Calculated properties

[r²SCAN+rVV10] Cr4CoGaS8 [F-43m], P substituting for S (next to 1 Co and 3 Cr), 1 in 32 (remark: doubtful: it includes the strain energy of another functional's geometry): substitution energy = 0.88 eV
[PBEsol+SOC] Zr2MnCu intermetallic [P4/mmm], (110) face, 4.5 Å film (remark: doubtful): net magnetic moment μ = 0.25 μB/atom
[r²SCAN+rVV10] MgRh2Ni [I-4m2]: ΔEf = -0.13 eV per atom
[TM] Cd2SeTe2Zn [P3m1], sulfur at the tellurium position (site 3 of 4), 1 in 16 (remark: doubtful: it includes the strain energy of another functional's geometry): substitution energy = -0.60 eV
[SOGGA] indium tin antimonide (InSnSb) [P6_3mc]: calculated electronic band gap = 0.00 eV
[MACE-MPA-0 (machine-learned potential)] rubidium hafnium fluoride (Rb2HfF6) [P-3m1], sodium at the rubidium position, 1 in 6: substitution energy = 0.73 eV
[r2SCAN] In2V2O7 [C2/m], (110) surface, 5.1 Å film (remark: doubtful): electron work function = 5.15 eV
[LDA] NbAu2 [I4/mmm], neutral Au vacancy, 27-atom cell: D(E) averaged from about 0.4 eV below to about 0.4 eV above EF = 0.739 states/eV per atom
[PBEsol] Mg3LaY2Ir3 intermetallic [Amm2]: minimum optical phonon frequency ω_min at the Γ point (imaginary modes negative) = 74.84 cm-1
[PBEsol] BaMg2CuIn [Fmm2] (remark: doubtful: the cell's symmetry or starting geometry may have kept it from a lower structure): cell length a = 6.497 Å, b-axis length = 6.532 Å, c = 12.23 Å, average nearest-neighbor distance ⟨dNN⟩ = 2.882 Å, Cu–neighbour distance averaged over the 5 closest atoms = 2.750 Å
[rev-vdW-DF2] CaNbPd6 intermetallic [P4/mmm] (remark: doubtful): D(E) averaged from about 0.4 eV below to about 0.4 eV above EF = 0.474 states/eV per atom
[PBEsol] TiMnRh2 [P4/mmm], neutral Rh-on-Mn antisite, 32-atom cell, from the pure elements: formation enthalpy = 0.69 eV
[HSE06] Si3Ge2Sn [Cm], (010) surface, 6.0 Å film, hydrogen-capped: VBM depth below vacuum = 5.03 eV
[TASK] antifluorite Na2Se [Fm-3m], neutral hydrogen at an interstitial site, 24-atom cell: total magnetic moment per cell = 1 μB, maximum site-projected spin moment = 0.173 μB
[HSE06] double perovskite O6Sr2TaY(010) surface, 11.7 Å film: calculated min. direct gap = 4.856 eV; vs experimental value: bulk O6Sr2TaY (P21/c): optical gap = 4.7 eV (at room temperature, from the onset of optical absorption)
[HSE06] BaMnP2Se8(11-20) surface [P-3], 9.1 Å film: net magnetic moment μ = 0.25 μB/atom
[PBEsol] ordered BaIn3.5Al0.5 [P-4m2], neutral indium vacancy (site 3 of 5), 30-atom cell: D(E) averaged from about 0.4 eV below to about 0.4 eV above EF = 0.371 states/eV per atom
[HSE06] sanmartinite (O4WZn), tin at the tungsten position, 1 in 4: calculated largest gap near EF = 2.409 eV, calculated energy gap between occupied and unoccupied states = 2.010 eV, total magnetic moment per cell = 2 μB, maximum site-projected spin moment = 0.841 μB
[r2SCAN] Mn5ZnGa2 intermetallic [I4/mmm], (100) face, 5.6 Å film (remark: doubtful): electron work function = 4.14 eV
[PBEsol] Ba2MgAs2 [Cmc21]: calculated largest gap near EF = 0.821 eV, calculated energy gap between occupied and unoccupied states = 0.821 eV
[HSE06] magnesium mercury telluride (MgHg6Te7) [Cm], neutral native mercury interstitial, 42-atom cell, from the pure elements (remark: doubtful: it includes the strain energy of another functional's geometry): formation enthalpy = 1.47 eV
[r2SCAN] ordered GaP0.25As0.25Sb0.5 [Pmm2], neutral antisite arsenic on the gallium sublattice (next to 2 P and 2 Sb), 32-atom cell: mean outward relaxation of the nearest neighbours around the defect = 0.100 Å, largest displacement of a host atom = 0.281 Å
[rVV10] Zr4S7Se [Cm], sheet, 3 layers: VBM depth below vacuum = 6.41 eV
[HSE06] Mg2O4Si [P-3m1], zinc at the silicon position, 1 in 6: calculated largest gap near EF = 4.284 eV, calculated energy gap between occupied and unoccupied states = 2.169 eV, total magnetic moment per cell = 2 μB, maximum site-projected spin moment = 0.563 μB; vs experimental value: undoped Mg2O4Si (forsterite, Pnma): band gap = 8.7 eV (300 K, normal-incidence specular reflectance)